Computed values

| Formula | Symmetry | System | Theory | Remark | Result | expt. |
|---|---|---|---|---|---|---|
| Bi₂MnTe₄ | - | ultrathin sheet, bilayer, parallel stacking, Te above subsurface Te | PBE+D3(BJ) | - | largest atomic spin magnetic moment 4.171 μ_B; bilayer binding energy 0.443 J/m^2 | - |
| α-Co | P6₃/mmc | - | PBEsol | - | largest atomic spin magnetic moment 1.580 μ_B; isotropically averaged Drude plasma energy 6.346 eV; in-plane Drude plasma frequency 6.123 eV; unscreened plasma frequency along c 6.770 eV; product of resistivity and electron mean free path, averaged over directions 6.055 10⁻¹⁶ Ω m²; in-plane ρλ product 7.052 10⁻¹⁶ Ω m² | ordered moment 1.71 μB (powder, for Co), plasma energy 3.97 eV (Drude fit by eye to infrared optical constants); Co (P63/mmc): product of resistivity and mean free path 12.2 10⁻¹⁶ Ω m² (film, by Fuchs' model, Fuchs-Sondheimer fit of resistivity against thickness) |
| CrS2 | I-42d | - | TPSS | - | largest atomic spin magnetic moment 2.208 μ_B | - |
| Co2FeSi | Fm-3m | - | PBE | - | largest atomic spin magnetic moment 2.767 μ_B | ordered moment 2.6 μB (L2_1 full Heusler, for Fe, 300 K, XMCD at L2) |
| FeGaO₆Sb₂ | R3 | - | HSE03 | not the ground state | largest atomic spin magnetic moment 4.186 μ_B | - |
| Al₂As₂GaSb₂Ti | P4̄m2 | (2,2) superlattice | PBE | - | largest atomic spin magnetic moment 0.793 μ_B | - |
| Te₂V | - | ultrathin sheet, 2L, θ = 180°, Te atop V | LDA | - | largest atomic spin magnetic moment 0.598 μ_B; bilayer binding energy 0.305 J/m^2 | - |
| CdCu₂K₂MnS₄ | P4̄m2 | (2,2) superlattice | PBEsol | - | largest atomic spin magnetic moment 3.961 μ_B | - |
| S₂V | - | ultrathin sheet, two monolayers stacked with a 180° twist, sulfur over hollow sites | HSE06 | - | largest atomic spin magnetic moment 1.132 μ_B | - |
| CoFe | P6̄m2 | - | RPBE | doubtful | largest atomic spin magnetic moment 1.462 μ_B | CoFe (Pm-3m): ordered moment 2.9 μB (for Fe, ordered alloy, neutron diffraction and magnetometer) |
| GdScO3 | P3m1 | 1 + 1 superlattice | PBEsol | - | largest atomic spin magnetic moment 6.893 μ_B | - |
| CCrNZr | P3m1 | - | HSE03 | - | largest atomic spin magnetic moment 2.308 μ_B | - |
| CdMnS₂ | P3m1 | - | AM05 | - | largest atomic spin magnetic moment 4.320 μ_B | - |
| O₃PV | - | ultrathin sheet, bilayer, 180° twist, O on top of O | LDA | doubtful: the run may have ended in a false, metastable or unconverged electronic or spin state | largest atomic spin magnetic moment 0.000 μ_B | - |
| Cr₂Se₂Te | - | ultrathin sheet, 2L, θ = 180°, Te atop Se | r²SCAN+rVV10 | - | largest atomic spin magnetic moment 3.247 μ_B | - |
| SeTeV | - | ultrathin sheet, bilayer, 0° twist, Se at the hollow site | PBE+D3(BJ) | - | largest atomic spin magnetic moment 0.913 μ_B; bilayer binding energy 0.572 J/m^2 | - |
| Cd2MnNiO4 | P3m1 | 2 + 2 superlattice | HSE06 | not the ground state | largest atomic spin magnetic moment 3.857 μ_B | - |
| CoGe₂La₂Mn | P4̄m2 | - | PBE | doubtful | largest atomic spin magnetic moment 2.051 μ_B | - |
| rhombohedral BiFeO₃ | - | - | r²SCAN | not the ground state | largest atomic spin magnetic moment 4.164 μ_B | ordered moment 3.7 μB (perovskite, for Fe, neutron diffraction) |
| CoFe₂Ni₂ | P4/n | (2,2) superlattice | WC | - | largest atomic spin magnetic moment 2.597 μ_B | - |
| CoGeLa₂MnSi | Pmm2 | (1,1) superlattice | PBEsol | - | largest atomic spin magnetic moment 0.607 μ_B | - |
| MnS₂ | - | ultrathin sheet, bilayer, 180° twist, S on top of S | r²SCAN | - | largest atomic spin magnetic moment 2.924 μ_B | - |
| BrClNi | - | ultrathin sheet, parallel bilayer, Cl-on-Ni stacking | PBEsol+U | - | largest atomic spin magnetic moment 1.631 μ_B | - |
| MnPtSe₂ | Pmma | - | HSE06 | - | largest atomic spin magnetic moment 4.142 μ_B | - |
| NiSiV₆ | Pm3̄ | (1,1) superlattice | rSCAN | - | largest atomic spin magnetic moment 0.358 μ_B | - |
| As₂FeGaO₆ | R3m | - | PBE | not the ground state | largest atomic spin magnetic moment 3.670 μ_B | - |
| CoBr2 | - | sheet | LDA+U | - | largest atomic spin magnetic moment 2.567 μ_B | - |
| KCuMnS2 | I-4m2 | - | optB86b-vdW+U | - | largest atomic spin magnetic moment 4.463 μ_B | - |
| MnS₂Zn | P3m1 | - | HSE06 | - | largest atomic spin magnetic moment 4.499 μ_B | - |
| ClCrP | - | ultrathin sheet, bilayer, 180° twist, P on top of P | LDA | - | largest atomic spin magnetic moment 2.162 μ_B | - |
| Fe2NiB3 | Cmcm | - | r²SCAN | - | largest atomic spin magnetic moment 1.388 μ_B | - |
| MnSTe | P2/m | - | HSE06 | - | largest atomic spin magnetic moment 3.694 μ_B | - |